At the LDA level, monoclinic AlSc2N3 (#11) shows a calculated largest eigenvalue gap in the neighborhood of the Fermi level of 0.268 eV and a calculated ε(lowest unoccupied) − ε(highest occupied) of 0.268 eV.
At the PBEsol level, a neutral Ge-on-Si antisite (GeSi) (next to 1 C) in monoclinic Si3CGe2 (#8) (30-atom host supercell) (remark: doubtful: the result may have an error that comes from the set-up or the analysis) shows an average outward relaxation of the first-neighbor shell around the defect of 0.058 angstrom.
According to PET-OMat-S (machine-learned potential), a (11-20)-oriented trigonal Sn2AuPd2 surface (#156) (film thickness 8.9 Å) has a surface energy γ of 0.70 J/m^2.
At the revPBE level, cubic SnTiPb2O6 (#225) shows an atomic volume of 13.6 Å^3/atom.
According to PBEsol, the (100) surface of NiFe (C2/m) (12.2 Å film) has an average nearest-neighbor distance ⟨dNN⟩ of 2.440 angstrom, a film thickness measured between the outermost atomic centers of 10.11 angstrom and a minimum nearest-neighbour distance of 2.417 angstrom.
At the PBEsol level, a (110)-oriented tetragonal ditantalum nitride surface (#141) (film thickness 6.2 Å) shows an average nearest-neighbor distance ⟨dNN⟩ of 2.034 angstrom, a film thickness measured between the outermost atomic centers of 4.677 angstrom and a minimum nearest-neighbour distance of 1.940 angstrom.
According to rev-vdW-DF2, the neutral Bi vacancy (VBi) (site 6 of 6) in trigonal Bi3TeSe2 (#156) (36-atom simulation cell, with respect to the elemental phases) has a defect formation enthalpy ΔHf of 2.28 eV.
At the LDA level, β-copper(I) bromide shows an atomic volume of 21.3 Å^3/atom. In the lab, it shows a volume of 23.77 Å³/atom (diffraction).
At the r2SCAN level, Fe replacing Ru (FeRu) in orthorhombic ruthenium diboride (sublattice concentration 1/8) shows a unit-cell parameter a of 2.857 angstrom, a unit-cell parameter b of 4.621 angstrom, a lattice parameter c of 4.008 angstrom, an average distance from the dopant site to its 8 nearest neighbors of 2.126 angstrom and a change in cell volume per atom of -1.800 %.
According to revPBE, orthorhombic Ni4La2Si3Ge (#38) has a density of states within about 0.4 eV of the Fermi energy of 0.723 states/eV per atom.
At the HSE06 level, a 2D slab of orthorhombic Mo3WO12 (#38) (layer number N = 1) (remark: doubtful) shows a conduction band minimum below the vacuum level of 7.94 eV.
At the LDA level, tetragonal SnPbSr4Ba2O2 (#115) shows a formation enthalpy of -1.62 eV/atom.
At the PBEsol level, MnTe2 (Pa-3) shows a unit-cell parameter a of 6.276 angstrom, a volumetric mass density of 8.333 g cm⁻³, an average nearest-neighbor distance ⟨dNN⟩ of 2.587 angstrom and a minimum nearest-neighbour distance of 2.587 angstrom.
At the r²SCAN+SOC level, a (100) film of SnSb (about 15 Å thick) (remark: doubtful) shows a density of states within about 0.2 eV of the Fermi energy of 0.407 states/eV per atom.
According to SevenNet-0 (machine-learned potential), Cd replacing Al (CdAl) (site 1 of 2) in rhombohedral Al2Ga2AsSb3 (#160) (sublattice concentration 1/8) has a substitution energy of 0.24 eV.
At the PBE0 level, Ga replacing Ge (GaGe) (site 2 of 2) in tetragonal ZrHfGe2O8 (#82) (25% Ga doping) shows a calculated ε(lowest unoccupied) − ε(highest occupied) of 0.000 eV, a total spin moment ms of the cell of 1 μB and a largest on-site spin moment of 0.142 μB.